Computed values

A (11-20) slab of CoPtSi<sub>4</sub> in R-3m (3.9 Å film) was studied in PBEsol, where its vacuum work function equals 4.8 eV.
A (111) slab of Ni<sub>3</sub>Si in Pm-3m (10.1 Å film) was studied in PBEsol, where its vacuum work function equals 5.1 eV.
A (110) slab of CuZr<sub>2</sub> in I4/mmm (6.8 Å film) was studied in PBEsol, where its vacuum work function equals 3.9 eV.
A (010) slab of ordered W<sub>0.5</sub>Mo<sub>0.5</sub>Si<sub>2</sub> in Cmmm (11.7 Å film) was studied in LDA, where its vacuum work function equals 4.7 eV.
A (11-20) slab of TaPbS<sub>2</sub> in P6<sub>3</sub>/mmc (6.6 Å film) was studied in r2SCAN+rVV10, where its vacuum work function equals 4.2 eV.
Within vdW-DF-cx, the (001) surface of B19 MoIr in Pmma (19.2 Å film) is found to have a vacuum work function of 4.8 eV.
The (001) surface of VF2 in P42/mnm (6.5 Å film) was studied in PW91, where its vacuum work function equals 2.5 eV.
Within r²SCAN, the (10-10) surface of MoAl5 in P6322 (12.7 Å film) is found to have a vacuum work function of 4.1 eV.
A (100) slab of O'3-NaNiO<sub>2</sub> (7.5 Å film) was studied in LDA, where its vacuum work function equals 5.6 eV.
Within PBE, the (11-20) surface of PdAu in R-3m (9.8 Å film) is found to have a vacuum work function of 5.0 eV.
Experiment gives C (graphene, P63/mmc) a work function of 4.39 eV (monolayer, threshold X-PEEM). Within r2SCAN+rVV10, a sheet of rhombohedral graphite (C) (5 layers) (remark: doubtful) is found to have a vacuum work function of 4.4 eV.
Measurements on the (111) surface of Nb (Im-3m) find a work function of 4.36 eV (bcc, single crystal, (111) face). Within LDA, the (111) surface of Nb in Im-3m (7.5 Å film) is found to have a vacuum work function of 4.0 eV.
Within LDA, a (110) slab of rutile RhO<sub>2</sub> (12.7 Å film) is found to have a vacuum work function of 6.8 eV.
The (10-11) surface of CoAl in R-3m (9.3 Å film) was studied in PBE, where its vacuum work function equals 4.3 eV.
The (100) surface of TaMo2 in Fmmm (4.8 Å film) was studied in r²SCAN, where its vacuum work function equals 3.9 eV.
Within r²SCAN, the (110) surface of Ni3Sn2Sb2 in C2/m (11.3 Å film) is found to have a vacuum work function of 4.5 eV.
Within LDA, a (10-10) slab of WMo<sub>2</sub> in P-3m1 (11.5 Å film) is found to have a vacuum work function of 4.0 eV.
Within PBEsol, a (11-20) slab of EuGe2-type SrGe<sub>2</sub> (4.1 Å film) is found to have a vacuum work function of 3.7 eV.
Within PW91, a sheet of NbWTeS<sub>3</sub> (remark: doubtful) is found to have a vacuum work function of 4.8 eV.
Within rev-vdW-DF2, the (100) surface of beta-SrSi2 in I41/amd (6.6 Å film) is found to have a vacuum work function of 3.7 eV.
A (100) slab of TiVO<sub>4</sub> in Pmn2<sub>1</sub> (8.7 Å film) was studied in PBE, where its vacuum work function equals 4.5 eV.
Within PBE+D3(BJ), a sheet of TiSSe in P3m1 (1 layer) is found to have a vacuum work function of 5.4 eV.
A (11-20) slab of GeBiTe<sub>2</sub> in R-3m (6.2 Å film) was studied in PBEsol, where its vacuum work function equals 4.5 eV.
Within r²SCAN, a (001) slab of Ru<sub>2</sub>Rh in Cmcm (10.7 Å film) is found to have a vacuum work function of 5.1 eV.
A (100) slab of Na<sub>2</sub>LiTe<sub>3</sub> in Cmcm (7.0 Å film) was studied in PBEsol, where its vacuum work function equals 3.5 eV.
Within r²SCAN, a (001) slab of PdAs<sub>2</sub> in Pa-3 (12.0 Å film) is found to have a vacuum work function of 5.1 eV.
Within revPBE, a (111) slab of L12 LaPb<sub>3</sub> in Pm-3m (11.5 Å film) is found to have a vacuum work function of 3.1 eV.
A sheet of 1T-TiSe<sub>2</sub> (3 layers) was studied in rev-vdW-DF2 (remark: doubtful), where its vacuum work function equals 5.5 eV.
A (110) slab of NiIn<sub>4</sub> in Ccce (11.1 Å film) was studied in PBE, where its vacuum work function equals 3.9 eV.
A (100) film of MgAg3 (about 8 Å thick, with Ca for the outermost Mg) was studied in PBEsol, where its vacuum work function equals 3.5 eV.
A sheet of Hf2ZrTaSe8 in C2/m (2 layers) was studied in PBE+D3(BJ), where its vacuum work function equals 5.0 eV.
A (100) film of Sr4As2O (about 7 Å thick (on the ordered crystal's own axes), with Ca for the outermost Sr) was studied in PBE, where its vacuum work function equals 3.1 eV.